Computed values

formula & symmetry & method & mean atomic volume [Å^3/atom] & experimental value \\
\hline
rock-salt LiBr & Fm$\bar{3}$m & MACE-MPA-0 (machine-learned potential) & 21.1 & volume = 20.81 Å³/atom (diffraction) \\
wurtzite AlN & P6$_{3}$mc & PET-OMat-S (machine-learned potential) & 10.6 & volume = 10.43 Å³/atom (diffraction) \\